## NiAs-type NbS
DFT-PBEsol results
elastic stiffness c13: 147.1 GPa
elastic stiffness c33: 382.1 GPa
elastic stiffness c44: 189.9 GPa
Poisson's ratio from the Hill-averaged bulk and shear moduli: 0.266
polycrystalline longitudinal sound velocity: 7.110 km/s
polycrystalline transverse sound velocity: 4.012 km/s

## orthorhombic CuHg₂AlTe₄ in #31, -2% [100] uniaxial strain
hybrid DFT (HSE06) results
computed band gap: 0.90 eV

## monoclinic CuV₃O₈ in #12, (010) biaxial strain, ε_∥ = +1%, ε_⊥ = 0
r2SCAN+D3(BJ) results
remark: doubtful: the result may have an error that comes from the set-up or the analysis
magnetic moment per atom: 0.15 μB per atom

## cubic NbIrCu₄ in #216
r2SCAN+rVV10 results
E_form: -0.16 eV per atom

## rhombohedral CrWO₃ in #167
LDA+U results
DOS within ~0.2 eV of E_F: 0.531 states/eV per atom
spin polarisation of the electronic states near the Fermi level: 7.52 %
maximum site-projected spin moment: 4.089 μB

## orthorhombic ScPb₂NbO₆ in #38
hybrid DFT (HSE06) results
computed band gap: 3.85 eV
experiment: ScPb2NbO6 (alloy, Pm-3m): band gap = 3.2 eV (optical absorption edge)

## Sc3Zr3MnSb2 in P-62m, at 1 GPa
vdW-DF2 results
DOS within ~0.2 eV of E_F: 1.317 states/eV per atom

## tetragonal MgCd₄STe₄ in #119, same cell size and shape as MgHg₄STe₄
DFT-PBEsol results
B_0: 41 GPa

## LiMgFeO3 in Imm2, -0.75% uniaxial strain along [001]
DFT-PBEsol results
remark: doubtful: it relaxed to a cell whose proportions differ from the given one's by over 8%
CBM effective mass: 2.61 m_e

## orthorhombic Ta₂NbWSe₈ in #25
r2SCAN+rVV10 results
DOS within ~0.4 eV of E_F: 0.528 states/eV per atom

## tetragonal Hf₂Ti₂BiSb in #107
hybrid DFT (HSE06) results
DOS within ~0.2 eV of E_F: 0.399 states/eV per atom

## cubic CdO in #225
rev-vdW-DF2 results
volume: 13.3 A^3/atom
experiment: volume = 12.94 Å³/atom (diffraction)

## tetragonal MgCdO₂ in #123
DFT (r2SCAN) results
polycrystalline shear modulus in the Voigt-Reuss-Hill approximation: 75.92 GPa
Hill Young's modulus E_H: 195.9 GPa
elastic stiffness c11: 263.2 GPa
elastic stiffness c12: 96.96 GPa
elastic stiffness c13: 108.2 GPa

## cubic MnAl in #221, noncollinear tetrahedral spin configuration
hybrid DFT (HSE06) results
magnetic moment per atom: 0.00 μB per atom

## thortveitite-type In₂Si₂O₇, -1.5% biaxial strain parallel to (010)
DFT (r2SCAN) results
volume: 11.9 A^3/atom
experiment: unstrained In2Si2O7 (C2/m): volume = 11.89 Å³/atom (300 K, diffraction)

## tetragonal Ti₄NbCo₅ in #123
MACE-MPA-0 (machine-learned potential) results
volume: 13.5 A^3/atom

## orthorhombic WMoIr₂Ru₄ in #38, same cell size and shape as WMoIr₂Co₄
DFT (r2SCAN) results
DOS within ~0.2 eV of E_F: 0.532 states/eV per atom

## tetragonal Fr₂CuF₅ in #123
r2SCAN+SOC results
magnetic moment per atom: 0.22 μB per atom

## orthorhombic Fe₃Pt₂PdNi₆ in #25
DFT (r2SCAN) results
DOS within ~0.4 eV of E_F: 0.659 states/eV per atom
spin polarisation of the electronic states near the Fermi level: -57.05 %
maximum site-projected spin moment: 3.298 μB

## tetragonal Fe₂ZrGe₂ in #139
DFT-PBEsol results
volume: 14.5 A^3/atom

## monoclinic Bi₄SnTe₄ in #12
DFT-PBEsol results
volume: 33.9 A^3/atom

## Sr3Sc2O6 in I4/mmm, +6.75% shear strain between [100] and [001]
DFT (r2SCAN) results
hole effective mass (harmonic mean over directions): 1.304 m_e
E_strained − E_unstrained: 10.64 meV per atom
shear stress: 3.322 GPa

## Hf4AuC2As in P-6m2
DFT (r2SCAN) results
DOS within ~0.2 eV of E_F: 0.420 states/eV per atom

## orthorhombic TaWIrCo₅ in #38
PET-OMat-S (machine-learned potential) results
volume: 12.4 A^3/atom

## tetragonal CoPt₇ in #139
PET-OMat-S (machine-learned potential) results
remark: without LO-TO splitting
highest optical phonon frequency at Γ: 190 cm⁻¹

## tetragonal Pb₃Cd₃S₂Te₄ in #99
PET-OMat-S (machine-learned potential) results
lowest optical phonon frequency at Γ (imaginary shown as negative): -96.88 cm⁻¹

## tetragonal Pb₄As₂O in #107, same cell size and shape as Ba₄As₂O
evGW0@r2SCAN results
computed band gap: 0.31 eV

## monoclinic Cd₂HgZnTe₄ in #8
hybrid DFT (HSE06) results
computed band gap: 1.13 eV

## rhombohedral MgCd₃S₄ in #160
hybrid DFT (HSE06) results
computed band gap: 2.48 eV

## tetragonal Pb₄Hf₃RuO₁₂ in #123
SevenNet-0 (machine-learned potential) results
E_form: -2.16 eV per atom

## orthorhombic Cu₂SnTe₃ in #36, +2% biaxial strain parallel to (001)
hybrid DFT (HSE06) results
remark: doubtful
computed band gap: 0.35 eV

## triclinic CsIBr₆ in #2, initialized in the P1̄ phase
hybrid DFT (HSE06) results
remark: doubtful: it relaxed to a cell whose proportions differ from the given one's by over 8%
computed band gap: 3.02 eV